Computed values

* NbWCo4 [#187]: PET-OMat-S (machine-learned potential) (remark: without LO-TO splitting) highest optical phonon frequency at Γ 375 cm⁻¹
* In2GaSe3, free-standing 2D crystal, uniaxial Δa/a_0 = +1% at fixed transverse dimensions, with a the shortest lattice vector: MACE-MPA-0 (machine-learned potential) energy relative to the unstrained structure 0.608 meV/atom, uniaxial stress (tension positive) 0.556 N/m
* GaB2N2P [#156]: MACE-MPA-0 (machine-learned potential) modulus of rigidity (Hill average) 78.60 GPa, Young's modulus (Voigt–Reuss–Hill average) 206.3 GPa, C11 272.8 GPa, C12 170.9 GPa, C13 99.74 GPa, C33 360.5 GPa
* ReAu2Cl6 [R-3]: rVV10 (remark: not the ground state) E_f -0.5 eV per atom
* La2CoSnO6 [#225]: PBEsol electronic DOS in a window of about ±0.2 eV centered on the Fermi energy 0.603 states/eV per atom, spin polarization P close to the Fermi level -92.54 %, largest atomic spin magnetic moment 2.474 Bohr magnetons
* C49 titanium disilicide, +1.5% [010] uniaxial strain, lateral dimensions fixed: LDA calculated E_gap 0.0 eV; vs measured: unstrained TiSi2 (C49, Cmcm): band gap 0 eV (metallic, no gap)
* Zr3TeSe3S2 [#146]: PET-OMAD-S (machine-learned potential) bulk elastic modulus 26 GPa
* ordered Sn0.5Si0.5O2 [#7], under biaxial strain of +4.5% in the (001) plane, other dimensions fixed: r2SCAN ⟨d_NN⟩ 1.677 angstrom, d_min(O–first shell) 1.625 angstrom, longest O–neighbour distance in the first coordination sphere 1.627 angstrom
* ordered Al1.5Ga0.5O3 [#146]: PET-OMAD-S+D3(BJ) (machine-learned potential) average volume per atom 9 A^3/atom
* Mg2Cd2P2BrCl [#5], +0.5% [010] uniaxial strain: PBE a 13.46 angstrom, unit-cell edge length b 6.340 angstrom, lattice parameter c 6.010 angstrom, mass per unit volume 3.236 g/cm^3, ⟨d_NN⟩ 2.480 angstrom, d_min(Cl–first shell) 2.441 angstrom
* chalcopyrite AgInS2 [I-42d], -3% biaxial strain in the (110) plane: optB88-vdW energy relative to the unstrained structure 10.23 meV/atom, mean biaxial stress (tension positive) -2.155 GPa
* Nb6CN2 [#163]: MACE-MPA-0 (machine-learned potential) average volume per atom 14 A^3/atom
* dihafnium sulfide [#194], biaxial ε_∥ = +0.75%, (11-20) plane: PBE ε_⊥ (normal to the (11-20) plane) -0.622 %
* ordered CdS0.75Se0.25 [#166]: PET-MAD-S 1.6 (machine-learned potential) E_f -0.7 eV per atom
* tungsten ditelluride, free-standing 2D crystal, in-plane ε_xx = ε_yy = +0.8%: PBE0@PBE electron affinity 2.9 eV
* In4P2AsSb [#5]: PET-OMat-S (machine-learned potential) average volume per atom 30 A^3/atom
* Ta3AlC [#221]: PBEsol bulk elastic modulus 221 GPa
* ordered Hf0.5Ti0.5O2 [#11], biaxial ε_∥ = -1.2%, (010) plane: PBE (remark: doubtful) harmonic mean of the directional hole effective masses 1.811 m₀
* BaNb2O6 [P4/mmm]: MACE-MPA-0 (machine-learned potential) average volume per atom 15 A^3/atom; vs measured: BaNb2O6 (P21/c): volume 13.86 Å³/atom (diffraction)
* In2SbBi [#99], +2.25% [100] uniaxial strain, lateral dimensions fixed: PBE+D3(BJ) ⟨d_NN⟩ 3.062 angstrom, d_min(Sb–first shell) 3.044 angstrom, longest Sb–neighbour distance in the first coordination sphere 3.058 angstrom
* rock salt titanium nitride [#225]: PBE average volume per atom 10 A^3/atom; vs measured: volume 9.51 Å³/atom (diffraction)
* ordered Ge0.25Si0.75 [#160]: PBE0 calculated smallest direct gap 2.497 eV
* SnSi2Ge3 [#9], biaxial ε_∥ = +0.75%, (001) plane: r²SCAN+rVV10 harmonic mean of the directional hole effective masses 0.116 m₀
* CdCl2, sheet: HSE06 calculated E_gap 5.3 eV